Calculated properties

[rev-vdW-DF2] cubic BaF2 in Fm-3m: E_f = -4.03 eV/atom; vs lab value: formation enthalpy = -286.9 kcal/mol, or -4.147 eV/atom (single crystal, 298 K)
[DFT (PBEsol)] CdI2-type titanium dichloride in P-3m1: site-resolved spin magnetic moment of Ti = 0.00 μ_B
[r2SCAN+rVV10] antifluorite potassium oxide in Fm-3m: cohesive energy (E_c) = 2.78 eV/atom; vs lab value: cohesive energy = 2.72 eV per atom (heats of formation)
[revTPSS] chalcocyanite (copper sulfate): cell parameter a = 8.386 Å, b-axis lattice constant = 6.732 Å, c lattice constant = 4.953 Å; vs lab value: a = 8.39, b = 6.69, c = 4.83 Å (diffraction, on the paper's own axes)